When B1 Be3 F3 O3 (space group Cmc2_1) is calculated with DD-r2SCANH, the theoretical E_gap is 12.29 eV.
When Au1 Rb1 Te1 (space group Pmma) is calculated with HSE06, the theoretical E_gap is 1.52 eV.
We ran r²SCAN on LiCaAgC4 (space group Cm) and found that its theoretical E_gap is 2.39 eV.
When Al1 Lu1 O3 (space group Imma) is calculated with DD-r2SCANH with spin-orbit coupling, the theoretical E_gap is 7.50 eV.
When Ba2 Bi3 F13 (space group I4mm) is calculated with HSE06, the theoretical E_gap is 6.05 eV.
When Ag1 F1 S1 Sr1 (space group P4/nmm) is calculated with HSE06, the theoretical E_gap is 2.37 eV.
We ran r2SCAN+rVV10 on Ag3 As2 K2 Rb1 (space group R-3m) and found that its theoretical E_gap is 1.27 eV.
We ran DD-RSH-CAM on Al2 B1 H12 Li3 (space group P2_1) and found that its theoretical E_gap is 9.20 eV.
In experiments on Pb3O4 (red lead, P42/mbc), the band gap is 2.25 eV. When Pb3O4 (space group C2/m) is calculated with r²SCAN, the theoretical E_gap is 1.55 eV.
When MnFe3Ge2 (space group P-3m1) is calculated with r2SCAN+rVV10, the theoretical E_gap is 0.00 eV.
In the lab, Mg2 N3 P1 (Cmc21) shows an optical gap of 5.0 eV (at an unstated temperature, by diffuse reflectance spectroscopy). When Mg2 N3 P1 (space group Cmc2_1) is calculated with HSE06, the theoretical E_gap is 5.09 eV.
Experiment gives Ge1 S3 Tl2 (P-1) a band gap of 2.3 eV. When Ge1 S3 Tl2 (space group P-1) is calculated with DD-RSH-CAM with spin-orbit coupling, the theoretical E_gap is 2.39 eV.
We ran r²SCAN on Fe1 Li2 S2 (space group C2/m) and found that its theoretical E_gap is 0.93 eV.
We ran r²SCAN on Ba2 Cl1 N1 (space group R-3m) and found that its theoretical E_gap is 1.26 eV.
We ran HSE06 on Cr1 Li4 N3 (space group Cmce) and found that its theoretical E_gap is 1.96 eV.
When MgNiO2 (space group P4/mmm) is calculated with HSE06, the theoretical E_gap is 4.74 eV.